Calculations on cubic aluminium antimonide (F4̄3m) with PBE+D3(BJ) yield a Poisson's ratio (Hill) of 0.272, an empirical Vickers hardness estimate of 4.454 GPa, a polycrystalline P-wave velocity of 4.701 km/s, a polycrystalline transverse sound velocity of 2.631 km/s and a Debye temperature ΘD from the average sound velocity of 283.8 K. In the lab, it shows a Poisson's ratio of 0.268 (isotropic average of measured elastic constants), a Knoop hardness of 4 GPa, a longitudinal speed of sound of 4.85 km/s (298 K), a transverse speed of sound of 2.84 km/s and a Debye temperature of 292 K (zincblende, 300 K).
Calculations on cubic magnesium monoxide (Fm3̄m) (+1.6% biaxial strain in the (111) plane) with DFT (PBE) yield a cell length a of 4.285 Å, a mass density of 3.404 g/cm³, a ⟨dNN⟩ of 2.142 Å, a d_min(Mg–first shell) of 2.142 Å, a longest center-to-vertex distance in the Mg coordination polyhedron of 2.142 Å and a strain along the (111) plane normal of -0.531 %. In the lab, unstrained MgO (Fm-3m) shows a density of 3.584 g/cm³ (X-ray diffraction). In the lab, unstrained MgO (rock salt, Fm-3m) shows a = 4.211 Å.